compound & symmetry & system & method & remark & calculated direct band gap [eV] & experimental value \\
\hline
GdCd4O(BO3)3 & Cm & - & HSE06+D3 & - & 3.88 & - \\
n = 2 Ruddlesden–Popper Sr₃Ti₂O₇ & - & - & r²SCAN0 & - & 4.85 & - \\
PbVO₂(SeO₃)F & Pbca & - & r²SCAN+D4 & - & 3.02 & - \\
celestite (strontium sulfate) & - & - & rev-vdW-DF2 & - & 6.12 & - \\
Rb₃Ta₂AsS₁₁ & Cc & geometry optimized at the r²SCAN+rVV10 level & CAM-B3LYP & - & 5.70 & optical gap = 2.21 eV (powder, electronic absorption spectroscopy) \\
KPb₂Cl₅ (potassium lead chloride) & P2₁/c & geometry optimized at the r²SCAN+rVV10 level & HISS & it relaxed far from the starting structure & 5.13 & band gap = 4.79 eV (monoclinic) \\
Mg3Al2Si3O12 & Ia-3d & on the r2SCAN structure & r²SCAN0 & - & 8.39 & band gap = 8.7 eV (pyrope, 300 K, normal-incidence specular reflectance) \\
cubic perovskite rubidium cobalt fluoride & - & - & r²SCANh & - & 3.85 & - \\
2H-WSe2 & P63/mmc & - & HSE06 & - & 2.04 & smallest direct gap = 1.71 eV (2H, 77 K, A exciton transition energy, exciton binding not added) \\
α-MnMoO4 & C2/m & - & BEEF-vdW & - & 2.01 & - \\
Tl2Hg3S4 & C2/c & - & r²SCAN0 & - & 3.51 & - \\
Pb₂NbO₂(SeO₃)₂Cl & P2₁ & - & r²SCAN+D4 & - & 2.86 & - \\
orthorhombic PdSe2 & Pbca & - & B3LYP & it relaxed far from the starting structure & 2.62 & - \\
wurtzite copper(I) hydride & - & - & r²SCAN0 & - & 3.32 & - \\
monoclinic hafnium dioxide & - & structure from r2SCAN relaxation & QSGW & - & 7.49 & smallest direct gap = 5.61 eV (monoclinic, powder, 300 K, diffuse reflectance) \\
α-strontium aluminate & - & structure from r2SCAN relaxation & DD-RSH-CAM with spin-orbit coupling & - & 8.38 & band gap = 6.5 eV \\
cotunnite-type PbBr2 & Pnma & on the r2SCAN+rVV10 structure & B3LYP & - & 4.55 & band gap = 4.1 eV (8 K, two-photon excitation spectroscopy) \\
rock-salt calcium selenide & - & geometry optimized at the r²SCAN+rVV10 level & r²SCAN0 & - & 5.02 & smallest direct gap = 4.9 eV (at an unstated temperature) \\
half-Heusler lithium zinc phosphide & - & structure from r2SCAN relaxation & G0W0 from HSE06 & - & 2.85 & - \\
NaH₃Se₂O₆ (sodium trihydrogen selenite) & P2₁/c & - & revPBE & it relaxed far from the starting structure & 4.55 & optical gap = 4.9 eV (single crystal, 298 K, approximate value, optical absorption edge) \\
α-cesium chloride & - & geometry optimized at the r²SCAN+rVV10 level & HSE06 with spin-orbit coupling & - & 6.58 & band gap = 8.3 eV \\
CsBi₃Se₅ & Pnma & geometry optimized at the r²SCAN+rVV10 level & HSE06 & - & 1.62 & - \\
BiTaO4 & Pnna & on the r2SCAN structure & LAK & - & 3.69 & BiTaO4 (P-1): band gap = 2.77 eV (powder, UV-visible diffuse reflectance) \\
Pb₄V₂O₄(Se₂O₅)(SeO₃)₄ & Fdd2 & structure from r2SCAN relaxation & r²SCANh & - & 3.33 & - \\